Simulation summary

Formula & Space group & Method & Volume [Å³/atom] & observed \\
\hline
rhombohedral Mg₂Ni₃P & No. 166 & r2SCAN+rVV10 & 12 & - \\
orthorhombic Sr₂Pd₂Bi & No. 71 & r2SCAN & 26 & - \\
trigonal Rb₂PtC₂ & No. 164 & r2SCAN & 26 & volume = 26.08 Å³/atom (diffraction) \\
monoclinic Be₈Si₈Sb₁₅N & No. 5 & HSE06 & 23 & - \\
HoTaO4 & P2/c & r2SCAN & 12 & - \\
orthorhombic Pt₂Ge₃ & No. 62 & r2SCAN+rVV10 & 17 & - \\
monoclinic Gd₃Te₄ & No. 12 & r2SCAN & 34 & - \\
PrMn2O5 & Pbam & r2SCAN+U & 12 & volume = 11.60 Å³/atom (diffraction) \\